DFT results

Calculations on Hf3VC4 in Pm-3m with PBEsol yield a bulk modulus of 260 GPa.
Calculations on ScAlN2 in Pmmn with PBE yield a volume of 10.1 Å³ per atom.
With LDA, we obtain for ZrSiGeO6 in #3 (remark: doubtful) a hole mass (harmonic mean over directions) of 2.536 m_e.
Calculations on Ni2AgLiF6 in #63 with PBE+U yield a net magnetic moment of 0.00 μB per atom.
With HSE06@PBE, we obtain for ZnBaSeTe in #160 a computed band gap of 1.73 eV.
With PBE, we obtain for titanium(IV) oxide(B) (uniaxially strained by +2% along [010], zero transverse strain) an energy relative to the unstrained cell of 4.153 meV/atom and a uniaxial stress, positive in tension of 5.747 GPa.
With PBEsol, we obtain for Li2TaNbO6 in R-3 (+1.5% biaxial strain in the (0001) plane) a hole mass (harmonic mean over directions) of 1.775 m_e, an energy relative to the unstrained cell of 3.209 meV/atom and a mean in-plane stress, positive in tension of 3.544 GPa.
Calculations on a sheet of HfPtSe4 with PBEsol yield an electron affinity of 4.62 eV.
Calculations on Zn4HgS5 in #160 ([1-100] axis strained uniaxially by +0.5%) with PBEsol yield a volume of 20.4 Å³ per atom.
Calculations on Ni5Gd in #191 ([11-20] axis strained uniaxially by +1.5%) with PBEsol yield a volume of 13.2 Å³ per atom. When unstrained Ni5Gd (P6/mmm) is measured, the volume is 13.79 Å³/atom (diffraction).
Calculations on TlO4Cl in F-43m (+3% biaxial strain in the (001) plane, other dimensions held) with PBE yield a mean electron effective mass of 0.83 electron masses.
With LDA, we obtain for W in Im-3m a volume of 15.4 Å³ per atom. Measurements on it find a volume of 15.85 Å³/atom (298 K, diffraction).
Calculations on TaPb2LaO6 in #25 with PBE yield a computed band gap of 1.96 eV.
With HSE06@PBE, we obtain for GaSrGeH in #156 a computed smallest direct gap of 0.950 eV.
Calculations on Al2PAs in #160 (+2.4% isotropic strain within the (0001) plane) with PBEsol yield a static dielectric constant of 11.4.
With PET-OMat-S (machine-learned potential), we obtain for tetragonal barium metatitanate (7.5 GPa) a volume of 12.7 Å³ per atom. As measured, BaTiO3 (P4mm) at ambient pressure has a volume of 12.85 Å³/atom (diffraction).
With PBEsol, we obtain for ZrSiC2 in P63mc a hole mass (harmonic mean over directions) of 0.199 m_e.
Calculations on InCuAu in #63 with PBE yield a lattice constant a of 3.263 Å, a lattice constant b of 14.36 Å, a lattice constant c of 4.519 Å, a density of 11.77 g/cm³, a mean distance to the nearest neighbour of 2.764 Å and a shortest distance from Cu to its first shell of neighbours of 2.750 Å.
With SevenNet-0 (machine-learned potential), we obtain for TaK2SbO6 in #123 (uniaxially strained by +3% along [110], zero transverse strain) an energy relative to the unstrained cell of 10.87 meV/atom and a uniaxial stress, positive in tension of 8.579 GPa.
Calculations on AlInN2 in #156 (+2% isotropic strain within the (11-20) plane) with PET-OMat-S (machine-learned potential) yield a volume of 13.6 Å³ per atom.
Calculations on Zr5C2N3 in #166 with revPBE (remark: doubtful: it includes the strain energy of another functional's geometry) yield a formation energy of -1.37 eV per atom.
With GFN1-xTB (tight binding), we obtain for Mo4S7Se in #8 (uniaxially strained by +1.5% along [010], zero transverse strain) (remark: doubtful: it relaxed to a cell whose proportions differ from the given one's by over 8%) an energy relative to the unstrained cell of 1.808 meV/atom and a uniaxial stress, positive in tension of 2.077 GPa.
With rev-vdW-DF2, we obtain for zinc-blende indium monophosphide (+1% isotropic strain within the (001) plane) an energy relative to the unstrained cell of 1.294 meV/atom and a mean in-plane stress, positive in tension of 0.802 GPa.
With PET-OMat-S (machine-learned potential), we obtain for Ru4HfTaSi4 in P4/mmm an elastic constant C44 of 51.07 GPa, a Poisson's ratio (Hill average) of 0.357, a longitudinal speed of sound in a polycrystal of 5.538 km/s, a transverse speed of sound in a polycrystal of 2.611 km/s and an elastic Debye temperature of 352.6 K.
With SevenNet-0 (machine-learned potential), we obtain for PtCoNiSi6 in P3m1 a volume of 14.0 Å³ per atom.
Calculations on TiF2Cl2 in #65 (+1% isotropic strain within the (010) plane) with LDA (remark: doubtful) yield a hole mass (harmonic mean over directions) of 1.453 m_e.
With PBEsol, we obtain for SnTiBa2O6 in #25 ([001] axis strained uniaxially by +0.8%) (remark: doubtful) a hole mass (harmonic mean over directions) of 1.122 m_e.
With RPBE, we obtain for TiZrHfN3 in #156 a volume of 11.4 Å³ per atom.
With MACE-MPA-0 (machine-learned potential), we obtain for Hg6S5Te in #156 a volume of 28.7 Å³ per atom.
Calculations on YSc2Ga3N6 in Cm with r2SCAN (remark: doubtful) yield a hole mass (harmonic mean over directions) of 0.879 m_e.
With PBE, we obtain for HfTiSi4 in Amm2 (-3.6% biaxial strain in the (010) plane) (remark: doubtful) an energy relative to the unstrained cell of 32.22 meV/atom.
Calculations on CoNi3Ge2Si2 in Pm with PBE yield a density of states within about 0.2 eV of the Fermi level of 0.303 states/eV per atom.